Calculated properties

| Formula | Space group | Case | Functional | Remark | Result | expt. |
|---|---|---|---|---|---|---|
| ordered AlP0.875As0.125 | Cm | tin dopant on an aluminum site (site 5 of 8), 6.25% Sn | PBEsol | - | cell parameter a 13.43 Å; cell parameter along the b axis 3.878 Å; length of lattice vector c 13.41 Å; average bond length at the dopant site (4 nearest neighbors) 2.586 Å; per-atom volume change ΔV/V_0 0.815 % | - |
| epsilon-iron | - | tungsten at a substitutional site, 4.17% W | PBE | doubtful | cell parameter a 2.479 Å; length of lattice vector c 3.926 Å; average bond length at the dopant site (12 nearest neighbors) 2.507 Å; per-atom volume change ΔV/V_0 2.753 % | - |
| Ag3In2BiO6 | C2/m | titanium dopant on an indium site, 1 in 6 | PBEsol | - | cell parameter a 5.828 Å; cell parameter along the b axis 10.10 Å; length of lattice vector c 6.603 Å; average bond length at the dopant site (6 nearest neighbors) 2.004 Å; per-atom volume change ΔV/V_0 -1.400 % | - |
| AuGa | Pnma | - | r2SCAN | - | cell parameter a 6.069 Å; cell parameter along the b axis 3.682 Å; length of lattice vector c 6.350 Å; theoretical density 12.48 g/cm3; average nearest-neighbor distance 2.601 Å; minimum interatomic distance 2.601 Å | a = 6.267, b = 3.421, c = 6.397 Å (diffraction, on the paper's own axes) |